## PdPtSi (P6̄2m)
SevenNet-l3i5 (machine-learned potential) results
volume: 14.7 Å³ per atom

## Co2CuSn (F-43m), at 1.5 GPa
DFT-PBEsol results
volume: 12.8 Å³ per atom

## Al₆O₁₂SrZr (C2)
rigid-ion Morse (force field) results
volume: 11.3 Å³ per atom

## Al₅GaP₆ (P31m), +1.6% biaxial strain parallel to (0001)
GFN1-xTB (tight binding) results
volume: 22.1 Å³ per atom

## cubic perovskite AlBiO₃
vdW-DF results
volume: 11.3 Å³ per atom

## C₆HfNb₃Si₂ (P3m1)
DFT-PBE results
volume: 13.3 Å³ per atom

## Cu₂HfSe₄Zn (I4̄)
DFT-PBEsol results
volume: 22.4 Å³ per atom

## tin disulfide (Fd3̄m), under uniaxial strain of -1% in the [110] direction
revTPSS results
volume: 23.3 Å³ per atom

## ordered HgSe₀.₅Te₀.₅ (R3m)
PBE+D3 results
volume: 32.6 Å³ per atom

## S₅SnZn₄ (I4̄m2)
DFT-PBE results
volume: 22.5 Å³ per atom

## ordered Cd₀.₅Zn₀.₅Se (P3̄m1)
DFT (LDA) results
volume: 23.9 Å³ per atom

## ordered Na₀.₅Li₀.₅I₃O₈ (P4̄)
PET-OMat-S (machine-learned potential) results
volume: 16.3 Å³ per atom

## S₂Se₂SnTi (P3m1)
MACE-MPA-0+D3(BJ) (machine-learned potential) results
volume: 22.3 Å³ per atom

## LiOH (P4/nmm), +1% biaxial strain in the (001) plane
r²SCAN+D3(BJ) results
volume: 8.3 Å³ per atom
observed: unstrained LiOH (P4/nmm): volume 9.08 Å³/atom (diffraction)

## SiSn₂ (Imma), under uniaxial strain of +0.5% in the [010] direction
GFN1-xTB (tight binding) results
volume: 29.3 Å³ per atom

## Ru₂Ta₃ (P4/mmm), under 3 GPa
DFT-PBEsol results
volume: 15.7 Å³ per atom

## InS₃Tl (R3m), +2% biaxial strain parallel to (0001)
PBE+D3(BJ) results
volume: 22.8 Å³ per atom

## ordered Ga₀.₅In₀.₅YAs₂ (P4/mmm)
PET-OMAD-S (machine-learned potential) results
volume: 23.0 Å³ per atom

## lithium hexafluoroferrate (R3̄)
PBE+U results
volume: 10.9 Å³ per atom

## CoFe (Cm)
MEAM (force field) results
volume: 11.5 Å³ per atom
observed: CoFe (Pm-3m): volume 11.66 Å³/atom (diffraction)

## half-Heusler HfPdSn
DFT-PBE results
volume: 21.4 Å³ per atom
observed: volume 20.83 Å³/atom (diffraction)

## Sn5GeSi10 (P2), -1% biaxial strain in the (100) plane
DFT (LDA) results
volume: 23.8 Å³ per atom

## Al₃As₅Ga₃Sb (Cm), +2% biaxial strain parallel to (001)
GFN1-xTB (tight binding) results
volume: 24.1 Å³ per atom

## ZrTa2W3C6 (Cm), +1.6% uniaxial strain along [010]
DFT-PBE results
volume: 11.2 Å³ per atom

## platinum digermanide (Pnnm), -1% biaxial strain parallel to (001)
DFT-r2SCAN results
volume: 17.7 Å³ per atom
observed: unstrained PtGe2 (Pnnm): volume 17.39 Å³/atom (diffraction)

## Co₃Rh (Cmmm)
RPBE results
volume: 12.2 Å³ per atom

## Co₃Ir (Pmm2), +1% biaxial strain parallel to (001)
SevenNet-0 (machine-learned potential) results
volume: 11.8 Å³ per atom

## scandium aluminate (R3c)
DFT-PBE results
volume: 10.0 Å³ per atom
observed: ScAlO3 (Pnma): volume 9.30 Å³/atom (283 K, diffraction)

## ordered W₀.₅Mo₀.₅NBr (P6̄m2)
PBE+D3(BJ) results
volume: 14.5 Å³ per atom

## CdHgSe2 (P-4m2)
DFT-PBEsol results
volume: 28.6 Å³ per atom

## FeCo3 (Pmm2), -1% biaxial strain in the (001) plane
EAM (force field) results
volume: 11.1 Å³ per atom

## MoO₆PbSr₂ (Fm3̄m)
PET-OMat-S (machine-learned potential) results
volume: 16.0 Å³ per atom